ordered NaBa$_{0.5}$Sr$_{0.5}$BO$_3$ in Cm (-1% (100) biaxial strain) was studied in DFT-HSE06, where its length of lattice vector a equals 9.447 Å, its lattice parameter b equals 5.432 Å, its unit cell dimension c equals 6.099 Å, its density ρ equals 4.195 g/cm3, its average nearest-neighbour interatomic distance equals 1.747 Å and its smallest first-neighbour distance of barium equals 2.707 Å.
RuWO$_5$ in Amm2 (+0.75% (100) biaxial strain) was studied in DFT-r2SCAN, where its length of lattice vector a equals 3.733 Å, its lattice parameter b equals 3.949 Å, its unit cell dimension c equals 12.45 Å, its density ρ equals 6.604 g/cm3, its average nearest-neighbour interatomic distance equals 1.888 Å and its smallest first-neighbour distance of ruthenium equals 1.867 Å.
Within DFT-r2SCAN, LiTi$_3$O$_6$ in Cm is found to have a length of lattice vector a of 14.11 Å, a lattice parameter b of 2.947 Å, a unit cell dimension c of 4.951 Å, a density ρ of 3.979 g/cm3, an average nearest-neighbour interatomic distance of 1.921 Å and a conventional-cell β of 92.27 °.
Within DFT-r2SCAN, W$_3$Ti$_2$Si$_2$C$_7$ in R3m (at a pressure of 3 GPa) is found to have a length of lattice vector a of 3.182 Å, a unit cell dimension c of 57.79 Å, a density ρ of 7.740 g/cm3, an average nearest-neighbour interatomic distance of 1.958 Å, a smallest first-neighbour distance of tungsten of 1.978 Å and a longest center-to-vertex distance in the W coordination polyhedron of 2.082 Å.
Ta2CoNiSi2 in R-3m was studied in DFT-r2SCAN, where its length of lattice vector a equals 3.833 Å, its unit cell dimension c equals 21.53 Å, its density ρ equals 9.740 g/cm3 and its average nearest-neighbour interatomic distance equals 2.405 Å.
Within r2SCAN+rVV10, Ge$_3$Bi$_2$Se$_3$Te$_3$ in R3m is found to have a length of lattice vector a of 4.137 Å, a unit cell dimension c of 63.08 Å, a density ρ of 6.689 g/cm3 and an average nearest-neighbour interatomic distance of 2.840 Å.
Cr5Ir in P4/mmm (-3% biaxial strain in the (001) plane) was studied in DFT-PBEsol, where its length of lattice vector a equals 2.732 Å, its unit cell dimension c equals 9.161 Å, its density ρ equals 10.98 g/cm3, its average nearest-neighbour interatomic distance equals 2.429 Å, its smallest first-neighbour distance of chromium equals 2.392 Å and its longest center-to-vertex distance in the Cr coordination polyhedron equals 2.822 Å.
PtCu$_3$ in P4/nmm (+1.2% (001) biaxial strain) was studied in DFT-r2SCAN, where its length of lattice vector a equals 2.756 Å, its unit cell dimension c equals 13.21 Å, its density ρ equals 12.77 g/cm3, its average nearest-neighbour interatomic distance equals 2.513 Å, its smallest first-neighbour distance of platinum equals 2.617 Å and its longest center-to-vertex distance in the Pt coordination polyhedron equals 2.826 Å.
Within HSE06+D3, tetraiodomethane in I$\bar{4}$2m (+0.8% strain applied along the [110] axis) is found to have a length of lattice vector a of 6.482 Å, a unit cell dimension c of 9.742 Å, a density ρ of 4.217 g/cm3, an average nearest-neighbour interatomic distance of 2.151 Å, a smallest first-neighbour distance of iodine of 2.151 Å and a longest center-to-vertex distance in the I coordination polyhedron of 2.151 Å. Experimentally, unstrained CI4 (I-42m) has a = 6.409, c = 9.558 Å. Experimentally, unstrained CI4 (cubic) has a density of 4.34 g/cm³ (293 K).
Within DFT-r2SCAN, TaPd$_7$ in Fm$\bar{3}$m is found to have a length of lattice vector a of 7.852 Å, a density ρ of 12.70 g/cm3 and an average nearest-neighbour interatomic distance of 2.776 Å.
Gd$_2$Pd$_3$Pb$_2$ in Pbam was studied in PBE+U, where its length of lattice vector a equals 6.994 Å, its lattice parameter b equals 10.13 Å and its unit cell dimension c equals 4.522 Å.
Ta2Cr2AlC3 in P63/mmc (-1% biaxial strain in the (0001) plane) was studied in DFT-PBEsol, where its length of lattice vector a equals 2.994 Å, its unit cell dimension c equals 22.84 Å, its density ρ equals 9.904 g/cm3, its average nearest-neighbour interatomic distance equals 2.138 Å, its smallest first-neighbour distance of carbon equals 1.950 Å and its longest center-to-vertex distance in the C coordination polyhedron equals 2.202 Å.